Computed values

| Compound | Symmetry | System | Theory | Remark | Result | observed |
|---|---|---|---|---|---|---|
| Ru5CrSi4 | No. 123 | - | PBEsol | not the ground state | elastic constant C33 439.2 GPa; elastic constant C44 107.3 GPa; largest local spin magnetic moment μ_spin 1.795 Bohr magnetons; polycrystalline Poisson's ratio ν (Hill average) 0.281; vL (polycrystal) 6.758 km/s; polycrystalline transverse sound velocity 3.728 km/s | - |
| coesite (SiO2) | C2/c | -0.8% biaxial strain in the (010) plane | HSE06 | - | longest center-to-vertex distance in the Si coordination polyhedron 1.621 Å; (010) out-of-plane strain 0.379 % | - |
| Cs2HgSe2 | C2/m | - | r2SCAN0 | - | calculated Eg^dir 3.456 eV | Cs2HgSe2 (Pbam): optical gap = 3.0 eV (at an unstated temperature, by diffuse reflectance, on a powder) |
| Li2CdSiTe4 | I-42m | -0.75% uniaxial strain along [001] | r²SCAN | - | E_strained − E_unstrained 0.160 meV atom⁻¹; axial stress under uniaxial loading (tensile positive) -0.202 GPa | - |
| Hg2ZnSTe2 | I-4m2 | - | PET-MAD-S 1.6 (machine-learned potential) | - | V/N 29.8 Å3/atom | - |
| Cr7V | No. 123 | - | OFR2 | - | V/N 11.3 Å3/atom | - |
| β-PbO2 | P42/mnm | +3% biaxial strain in the (001) plane | HSE06 | - | calculated bandgap energy 0.39 eV | unstrained PbO2 (β, P42/mnm): optical gap = 1.7 eV |
| Al2GaIn3P6 | No. 21 | - | MS0 | - | directionally averaged hole effective mass (harmonic mean) 0.274 m0 | - |